MnTiF7 [Imma] by r2SCAN+U (remark: the magnetic order is undecided) → largest atomic moment 3.31 μB, magnetisation 0.36 T, lead of parallel spins over the best other order 0.0 meV per magnetic atom
tetragonal Ir₆Mn₆Re [P4/mmm, No. 123] by r2SCAN → largest atomic moment 3.62 μB, magnetisation 0.00 T, size of the spin polarisation at Fermi level 0.0 %, lead of parallel spins over the best other order -365 meV per magnetic atom
rhombohedral FeCrB₂O₆ [R-3, No. 148] by r2SCAN+U → largest atomic moment 4.06 μB, magnetisation 0.26 T, lead of parallel spins over the best other order -58.2 meV per magnetic atom
orthorhombic K₂Ca₃Cu₂O₁₀C₂ [Cmce, No. 64] by r2SCAN → largest atomic moment 0.48 μB, magnetisation 0.00 T, lead of parallel spins over the best other order -53 meV per magnetic atom
trigonal HfFeCl₆ [P-31c, No. 163] by r2SCAN+rVV10 → largest atomic moment 3.53 μB, magnetisation 0.00 T, lead of parallel spins over the best other order -1 meV per magnetic atom
monoclinic Cr₂F₅ [C2/c, No. 15] by r2SCAN → largest atomic moment 2.79 μB, magnetisation 0.98 T, size of the spin polarisation at Fermi level 100 %, lead of parallel spins over the best other order 4 meV per magnetic atom [observed: ordered moment = 2.66 μB (for Cr, 2 K, neutron powder diffraction)]
YCoNi4 [P6/mmm] by r2SCAN → largest atomic moment 1.90 μB, magnetisation 0.47 T, size of the spin polarisation at Fermi level 59 %, lead of parallel spins over the best other order 23 meV per magnetic atom
tetragonal MnBiNaO₄ [P4/nmm, No. 129] by r2SCAN+U (remark: the magnetic order is undecided) → largest atomic moment 2.37 μB, magnetisation 0.41 T, lead of parallel spins over the best other order 0.0 meV per magnetic atom